DFT results

orthorhombic carborundum (Imm2, orthorhombic) | HSE06 | theoretical minimum direct band gap: 2.591 eV [observed: SiC (3C, F-43m): smallest direct gap 6.0 eV (298 K)]
orthorhombic Hg₂Cd₃S₂Te₃ (Imm2, orthorhombic) | HISS | theoretical minimum direct band gap: 0.958 eV | harmonic average of the effective mass of holes over crystal directions: 0.230 m₀
monoclinic BaPdS₂O₆ (C2/c, monoclinic) | HSE06 | theoretical minimum direct band gap: 3.379 eV
tetragonal Al₃As₂Sb (I-4m2, tetragonal), -4.5% biaxial strain in the (001) plane | TASK | theoretical minimum direct band gap: 2.307 eV
monoclinic SeOCl₂ (P2₁/m, monoclinic) | DD-r2SCANH | theoretical minimum direct band gap: 5.897 eV
monoclinic ditin trioxide (P2₁/c, monoclinic), -0.75% biaxial strain in the (001) plane | RS-DDH | theoretical minimum direct band gap: 2.537 eV
Bi2LuO4F (C2/m) | PBE0 | theoretical minimum direct band gap: 4.655 eV
tetragonal SrCdBiF (P4/nmm, tetragonal), +2% uniaxial strain along [110], other dimensions held | PBEsol+D3(BJ) (remark: doubtful: the gap is so narrow that the bands may be crossed or inverted) | theoretical minimum direct band gap: 0.163 eV
half-Heusler TiPtGe (F-43m, cubic) | B1WC | theoretical minimum direct band gap: 2.706 eV
germanium-III, +3.38% shear strain between [110] and [001] | optB88-vdW | theoretical minimum direct band gap: 0.416 eV
CsBi2F7 (Cmmm), at 5 GPa | r2SCAN | theoretical minimum direct band gap: 4.295 eV
paratellurite (tellurium(IV) oxide), +2.4% uniaxial strain along [100] | r2SCAN | theoretical minimum direct band gap: 3.509 eV [observed: unstrained TeO2 (alpha-TeO2 (paratellurite), P41212): smallest direct gap 3.79 eV (powder, diffuse reflectance spectroscopy)]
tetragonal Zn₄SeSPo₂ (I-4, tetragonal), +2% uniaxial strain along [110] | r2SCAN+SOC | theoretical minimum direct band gap: 0.391 eV
monoclinic CdZrGeO₅ (C2/c, monoclinic) | HSE06 | theoretical minimum direct band gap: 4.577 eV
Cd2HgZn2S5 (R3m) | HISS | theoretical minimum direct band gap: 2.168 eV | harmonic average of the effective mass of holes over crystal directions: 0.504 m₀
tetragonal Ba₂BeN₂ (I4/mmm, tetragonal), +1.5% uniaxial strain along [100] | GW (G₀W₀@PBE) | theoretical minimum direct band gap: 1.672 eV